In the lab, CoTi2 (Fd-3m) shows a band gap of 0 eV (a metal, no gap). According to r2SCAN-L, tetragonal CoTi$_2$ (I4/mmm, No. 139) has a computed band gap of 0.0 eV.

According to DFT-HSE06, rhombohedral Co$_3$Pd$_2$ (R$\bar{3}$m, No. 166) (collinear AFM, moments changing sign from one (11$\bar{2}$0) plane to the next) has a computed band gap of 0.0 eV.

According to DFT-HSE06, Pb3SnSeTe2S (Pmm2) (+1.6% equibiaxial strain in (001)) has a computed band gap of 0.5 eV.

According to DFT-HSE06, monoclinic AgCuO$_3$Sb (Pc, No. 7) has a computed band gap of 2.5 eV.

At the DD-PBE0 level, tetragonal LuO$_4$Sb (I4$_1$/amd, No. 141) shows a computed band gap of 4.8 eV.

According to DFT-r2SCAN, V2Mn3CoGa2 (R3m) (remark: doubtful) has a computed band gap of 0.0 eV.

According to r2SCANh, tetragonal NaTaF$_6$ (sodium hexafluorotantalate) (P4$_2$/mcm, No. 132) (+2.25% shear deformation between [001] and [110]) has a computed band gap of 8.0 eV.

According to HSEsol, monoclinic CaSb$_4$ (P2$_1$/c, No. 14) has a computed band gap of 0.9 eV.

According to DFT-r2SCAN, trigonal MgO$_6$SnZn$_4$ (P3, No. 143) has a computed band gap of 2.1 eV.

According to DFT-r2SCAN, rhombohedral CdMgO$_4$Zn$_2$ (R3m, No. 160) (+1% [0001] uniaxial strain) has a computed band gap of 0.8 eV.

At the PBEsol+DMFT level, tetragonal FeNiPt$_2$ (P4/mmm, No. 123) (+1.5% biaxial (001) strain at constant perpendicular cell length) shows a computed band gap of 0.0 eV.

According to vdW-DF3-opt1, tetragonal GaOs$_2$W (P4/mmm, No. 123) has a computed band gap of 0.0 eV.

According to DFT-HSE06, rhombohedral AsS$_3$Sn (R$\bar{3}$, No. 148) has a computed band gap of 1.5 eV.

At the HISS level, rhombohedral Al$_4$CoPtRh$_2$ (R$\bar{3}$m, No. 166) (+2% biaxial (0001) strain at constant perpendicular cell length) shows a computed band gap of 0.0 eV.

According to DFT-HSE06, monoclinic Pb$_7$S$_5$Se$_2$ (C2/m, No. 12) (+3% biaxial (001) strain at constant perpendicular cell length) has a computed band gap of 0.9 eV.

According to DFT-HSE06, monoclinic Al$_5$As$_2$BNP$_3$ (Pm, No. 6) has a computed band gap of 0.6 eV.